{"formula": "Mg2CaSb2", "sg": "P-3m1, no. 164", "case": "ε_[11-20] = -0.5%, uniaxial", "xc": "GGA-PBE", "remark": "without LO-TO splitting", "ω_max(Γ) [1/cm]": 240}
{"formula": "InYN2", "sg": "P4/nmm, no. 129", "case": "+1.5% biaxial strain parallel to (001)", "xc": "r²SCAN", "remark": "without LO-TO splitting", "ω_max(Γ) [1/cm]": 640}
{"formula": "Al2Nb", "sg": "P6/mmm", "case": "on the lattice of Al2Mo", "xc": "GGA-PBEsol", "remark": "without LO-TO splitting", "ω_max(Γ) [1/cm]": 424}
{"formula": "GaSe", "case": "sheet, +1% biaxial strain in its plane", "xc": "GGA-PBEsol", "remark": "without LO-TO splitting", "ω_max(Γ) [1/cm]": 308}
{"formula": "altaite (lead telluride)", "case": "ε_[001] = +1%, uniaxial", "xc": "GGA-PBE", "remark": "without LO-TO splitting", "ω_max(Γ) [1/cm]": 27, "experiment": "unstrained PbTe (rocksalt, Fm-3m): highest zone-centre phonon = 31.46 cm⁻¹ (296 K, inelastic neutron scattering)"}
{"formula": "PdNi", "sg": "P4/nmm, no. 129", "xc": "GGA-PBEsol", "remark": "without LO-TO splitting", "ω_max(Γ) [1/cm]": 263}
{"formula": "titanium nitride", "case": "+2% biaxial strain parallel to (001)", "xc": "LDA", "remark": "without LO-TO splitting", "ω_max(Γ) [1/cm]": 573}
{"formula": "SnSi5C3Ge3", "sg": "Pm, no. 6", "xc": "PET-OMat-S (machine-learned potential)", "remark": "without LO-TO splitting", "ω_max(Γ) [1/cm]": 761}